Calculated properties

| crystal | space group | system | functional | remark | result | experimental value |
|---|---|---|---|---|---|---|
| Co7Ga3 | C2/m | - | MACE-MPA-0 (machine-learned potential) | - | heat of formation -0.12 eV atom⁻¹ | - |
| SbSiSe | P4/nmm | - | r²SCAN+rVV10 | - | heat of formation 0.25 eV atom⁻¹ | - |
| orthorhombic PdSn | - | -1.6% uniaxial strain along [010] | PET-MAD-S 1.6 (machine-learned potential) | - | average volume per atom 19.5 A^3/atom | unstrained PdSn (Pnma): volume 18.74 Å³/atom (diffraction) |
| Cu2CoSnS4 | Fmm2 | - | LDA | - | theoretical electronic band gap 0.00 eV | - |
| ZnTiF6 | P-31c | - | LDA | - | incompressibility 79 GPa | - |
| CdMg4SeTe4 | Imm2 | - | PBEsol | without LO-TO splitting | highest-frequency Γ mode without LO–TO splitting 279 cm⁻¹ | - |
| MgAg2ZrSe4 | I-4 | +3.6% biaxial strain in the (001) plane | r2SCAN | - | theoretical electronic band gap 1.86 eV | - |
| Ti2Mo3 | R-3m | - | PBEsol | - | heat of formation -0.15 eV atom⁻¹ | - |
| Ti2WMoCo8 | P3m1 | - | r2SCAN | doubtful | ρ 9.504 g/cm3; nearest-neighbor distance averaged over all atoms 2.451 Å; lattice parameter along the a axis 4.715 Å; unit cell dimension c 7.688 Å; avg. NN distance at the Ti site (16 neighbors) 2.797 Å | - |
| SO2 | Aea2 | - | r²SCAN+D3(BJ) | - | electron band mass 2.40 m₀ | - |
| Y8AsP3Sb4 | I4/mmm | - | WC | doubtful: it includes the strain energy of another functional's geometry | heat of formation -1.37 eV atom⁻¹ | - |
| Ru2Te | P63/mmc | - | r2SCAN | - | ρ 10.32 g/cm3; nearest-neighbor distance averaged over all atoms 2.604 Å; lattice parameter along the a axis 4.080 Å; unit cell dimension c 7.364 Å; avg. NN distance at the Ru site (7 neighbors) 2.644 Å | - |
| Rb2Ag2HfTe4 | C2/m | +2% biaxial strain in the (001) plane | ωB97X | - | theoretical minimum vertical band gap 4.973 eV | - |
| HfTe5 | Cmcm | -1.5% uniaxial strain along [100] | r²SCAN+D3(BJ) | - | average volume per atom 33.2 A^3/atom | unstrained HfTe5 (Cmcm): volume 32.95 Å³/atom (diffraction) |
| CuCdAlSe3 | Cm | - | HSE06 | - | heat of formation -0.77 eV atom⁻¹ | - |
| CaIrGaSn | Cmc21 | at 2 GPa | r2SCAN | - | lattice parameter along the a axis 4.268 Å; lattice parameter b 10.47 Å; unit cell dimension c 7.204 Å; ρ 8.680 g/cm3; nearest-neighbor distance averaged over all atoms 2.707 Å; distance from gallium to the closest atom in its first coordination shell 2.600 Å | - |
| MgZnIn2 | R-3m | on the lattice of AgZnIn2 | LDA | doubtful | average Fermi velocity 11.54 10⁵ m/s | - |
| Cu2Sn2Te3 | P21/c | at 1 GPa | PBEsol | - | longest Cu bond length in the first coordination shell 2.987 Å; volume strain εV -2.483 % | - |
| Si2CN4 | Aea2 | +1% uniaxial strain along [010], other dimensions held | HSE06 | doubtful | hole conductivity effective mass (directional harmonic mean) 1.925 m₀ | - |
| Hf4CB | I41md | - | PBEsol | - | N(E) within ~0.4 eV of EF 0.741 states/eV per atom | - |
| Sr2Ga2Bi | Cmmm | on the lattice of Sr2Sn2Bi | r2SCAN | - | nearest-neighbor distance averaged over all atoms 3.123 Å; avg. NN distance at the Ga site (9 neighbors) 3.314 Å | - |
| LaFCl2 | P63/mmc | -1.6% biaxial strain in the (0001) plane | rev-vdW-DF2 | - | average volume per atom 23.6 A^3/atom | - |
| PbSnMgSe3 | I4mm | - | PBEsol+SOC | doubtful: the gap is so narrow that the bands may be inverted | hole conductivity effective mass (directional harmonic mean) 0.124 m₀ | - |
| Li2HgGeS2Se2 | Fmm2 | on the lattice of Li2HgSiS2Se2 | HSE06 | - | Debye temperature from elastic constants 230.6 K | - |
| ZnAl2O4 | Cmcm | - | PBEsol | - | average volume per atom 8.7 A^3/atom | ZnAl2O4 (Fd-3m): volume 9.44 Å³/atom (diffraction) |
| ZnS | Cmcm | - | rVV10 | - | average volume per atom 19.2 A^3/atom | ZnS (10-layer polytype, P63mc): volume 19.76 Å³/atom (diffraction) |
| Pd5Au | C2/m | - | PET-OMat-S (machine-learned potential) | - | Voigt–Reuss–Hill shear modulus 33.82 GPa; Hill-averaged Young's modulus 94.76 GPa; νH 0.401; longitudinal wave speed cL in a polycrystal 3.995 km s⁻¹; transverse wave speed cT in a polycrystalline solid 1.624 km s⁻¹; Debye temperature from elastic constants 218.5 K | - |
| PbHgSSe | P3m1 | - | PET-OMat-S (machine-learned potential) | without LO-TO splitting | highest-frequency Γ mode without LO–TO splitting 170 cm⁻¹ | - |
| Ga7P2Bi4Sb | R3m | - | LDA | - | average volume per atom 27.4 A^3/atom | - |
| HfNb2N | P4/nmm | - | PBEsol | - | ρ 10.65 g/cm3; nearest-neighbor distance averaged over all atoms 2.311 Å; lattice parameter along the a axis 3.244 Å; unit cell dimension c 11.21 Å; mean first-shell distance ⟨R⟩ for the Nb site 2.730 Å | - |
| RbBeSb | P63/mmc | - | PET-OMAD-S (machine-learned potential) | - | heat of formation -0.21 eV atom⁻¹ | - |
| Fe6CoRh | P-4m2 | - | optPBE-vdW | - | N(E) within ~0.4 eV of EF 0.902 states/eV per atom; spin polarisation near the Fermi level -13.32 %; maximum local spin moment 2.532 μB | - |